| crystal | symmetry | case | measured | functional | remark | ω_max(Γ) [cm^-1] |
|---|---|---|---|---|---|---|
| platinum cobalt palladium silicide (Pt₂CoPdSi₈) | R3̄m, No. 166 | - | - | MACE-MPA-0 (machine-learned potential) | without LO-TO splitting | 354 |
| cubic SrF2 | Fm-3m | - | highest zone-centre phonon 383 cm⁻¹ (fluorite, 300 K) | GGA-PBEsol | without LO-TO splitting | 287 |
| BAlAsBi | P3m1, No. 156 | - | - | PET-OMat-S (machine-learned potential) | without LO-TO splitting | 673 |
| lanthanum lutetium oxide (LaLuO₃) | P3m1, No. 156 | - | - | GGA-PBEsol | without LO-TO splitting | 517 |
| hexagonal close-packed W | - | - | - | PET-OMat-S (machine-learned potential) | without LO-TO splitting | 198 |
| wurtzite GaN | P63mc | -2.4% uniaxial strain along [1-100] | unstrained GaN (P63mc): highest zone-centre phonon 692 cm⁻¹ (300 K, inelastic x-ray scattering) | PET-OMAD-S (machine-learned potential) | without LO-TO splitting | 677 |
| AgI-IV | - | - | AgI (P63mc): highest zone-centre phonon 112 cm⁻¹ (nanostructure, Raman scattering) | PBE+D3(BJ) | without LO-TO splitting | 124 |
| wurtzite AlAs | P6₃mc, No. 186 | lattice parameters set to GaAs values | unstrained AlAs (zinc blende, F-43m): highest zone-centre phonon 363 cm⁻¹ (Raman) | SevenNet-0 (machine-learned potential) | without LO-TO splitting | 304 |
| yttrium platinum antimonide (YPt₂Sb₂) | I4/mmm, No. 139 | - | - | PET-OMat-S (machine-learned potential) | without LO-TO splitting | 199 |
| C40 WSi₂ | - | - | WSi2 (I4/mmm): highest zone-centre phonon 450 cm⁻¹ (film, Raman scattering) | r²SCAN | without LO-TO splitting | 420 |
| cadmium zinc telluride (CdZnTe₂) | R3m, No. 160 | lattice parameters set to HgZnTe₂ values | - | PET-OMAD-S (machine-learned potential) | without LO-TO splitting | 177 |
| BN | P6̄m2, No. 187 | - | BN (hexagonal, AA' stacking, P63/mmc): highest zone-centre phonon 1367 cm⁻¹ (infrared spectroscopy) | r2SCAN+rVV10 | without LO-TO splitting | 1367 |
| cadmium gold aluminum sulfide (CdAuAlS₄) | R3m, No. 160 | - | - | MACE-MPA-0 (machine-learned potential) | doubtful: it relaxed to a cell whose proportions differ from the given one's by over 8%; without LO-TO splitting | 425 |
| thallium cadmium tin telluride (Tl₂CdSnTe₄) | I4̄2m, No. 121 | - | - | GGA-PBE | without LO-TO splitting | 178 |
| KGeI3 | R3m | - | - | GGA-PBEsol | without LO-TO splitting | 96 |
| hafnium niobium nitride (Hf₃Nb₅N₈) | Fmm2, No. 42 | - | - | MACE-MPA-0 (machine-learned potential) | without LO-TO splitting | 619 |
| mercury manganese sulfide (HgMnS₂) | P3m1, No. 156 | lattice parameters set to HgZnS₂ values | - | MACE-MPA-0 (machine-learned potential) | without LO-TO splitting | 294 |
| BaZrO₂Se | P4/mmm, No. 123 | P = 10 GPa | - | PET-MAD-S 1.6 (machine-learned potential) | without LO-TO splitting | 419 |
| lanthanum manganese gold silicide (La₂Mn₃AuSi₄) | P4̄m2, No. 115 | - | - | PET-OMat-S (machine-learned potential) | without LO-TO splitting | 340 |
| Pb2ZrTiO6 | Pmm2 | +1% biaxial strain in the (001) plane, other dimensions held | - | MACE-MPA-0 (machine-learned potential) | doubtful: it relaxed to a cell whose proportions differ from the given one's by over 8%; without LO-TO splitting | 747 |
| SnSi4C5 | I-4m2 | - | - | r²SCAN | without LO-TO splitting | 896 |
| Cd₂SSe | P3m1, No. 156 | +0.5% axial strain in the [0001] direction | - | DFT-LDA | without LO-TO splitting | 273 |
| yttrium lutetium oxide (YLuO₃) | P3m1, No. 156 | - | - | GGA-PBE | without LO-TO splitting | 503 |
| FeAgGa2 | Amm2 | - | - | MACE-MPA-0 (machine-learned potential) | without LO-TO splitting | 230 |
| MgZnO2 | P3m1 | - | - | GGA-PBEsol | without LO-TO splitting | 535 |
| sodium rhenium oxide (NaReO₄) | I4₁/amd, No. 141 | - | - | vdW-DF | without LO-TO splitting | 961 |
| gallium phosphide (GaP) | - | lattice parameters set to GaAs values | unstrained GaP (zinc blende, F-43m): highest zone-centre phonon 367 cm⁻¹ (Raman spectroscopy) | PBE+D3(BJ) | without LO-TO splitting | 306 |
| CaAg₅ intermetallic | P6/mmm, No. 191 | - | - | MACE-MPA-0 (machine-learned potential) | without LO-TO splitting | 185 |
| Mg₃ZnSi₂O₈ | R3̄m, No. 166 | - | - | rigid-ion Morse (force field) | without LO-TO splitting | 883 |
| half-Heusler MgCuBi | F4̄3m, No. 216 | +2.25% isotropic strain within the (110) plane | - | GGA-PBEsol | without LO-TO splitting | 194 |
| indium scandium aluminum nitride (InScAl₂N₄) | P3m1, No. 156 | P = 6 GPa | - | r²SCAN | without LO-TO splitting | 803 |
| scandium indium aluminum nitride (Sc₂InAl₃N₆) | Amm2, No. 38 | - | - | PET-MAD-S 1.6 (machine-learned potential) | without LO-TO splitting | 744 |